DFT results

When a neutral In vacancy defect (Vac_In) (site 1 of 4) in In4GaAlP6 in #156 (48-atom supercell) is calculated with LAK, the theoretical widest gap in the density of states around EF is 1.165 eV and the theoretical energy gap between occupied and unoccupied states is 0.000 eV.
We ran hybrid DFT (HSE06) on MgB4 in Pnma and found that its theoretical widest gap in the density of states around EF is 0.703 eV and its theoretical energy gap between occupied and unoccupied states is 0.703 eV.
We ran hybrid DFT (HSE06) on ordered Sn0.2Ge0.6Si0.2 in #8 and found that its theoretical widest gap in the density of states around EF is 0.646 eV and its theoretical energy gap between occupied and unoccupied states is 0.646 eV.
We ran DFT (r2SCAN) on a neutral Ba vacancy defect (Vac_Ba) in Cs2BaThS4 in #10 (32-atom supercell) and found that its theoretical widest gap in the density of states around EF is 2.509 eV and its theoretical energy gap between occupied and unoccupied states is 0.000 eV.
When BaIn2Te4 in #66 is calculated with Hartree-Fock, the theoretical widest gap in the density of states around EF is 7.202 eV and the theoretical energy gap between occupied and unoccupied states is 7.202 eV.
When a Mg dopant on a Cd site (Mg_Cd) (next to 3 S and 1 Se) in Cd2Zn3SSe4 in #160 (site fraction 1/8) is calculated with HISS, the theoretical widest gap in the density of states around EF is 2.344 eV and the theoretical energy gap between occupied and unoccupied states is 2.344 eV.
When A-site-ordered spinel CuInCr4S8 is calculated with hybrid DFT (HSE06), the theoretical widest gap in the density of states around EF is 1.085 eV, the theoretical energy gap between occupied and unoccupied states is 1.085 eV and the maximum site-projected spin moment is 2.986 μB. Experiment gives CuInCr4S8 (F-43m) an ordered moment of 2.54 μB (A-site ordered spinel (breathing pyrochlore), for Cr, 2 K, powder neutron diffraction).
When Cs2AcYS4 in P2/m is calculated with DSH, the theoretical widest gap in the density of states around EF is 4.125 eV and the theoretical energy gap between occupied and unoccupied states is 4.125 eV.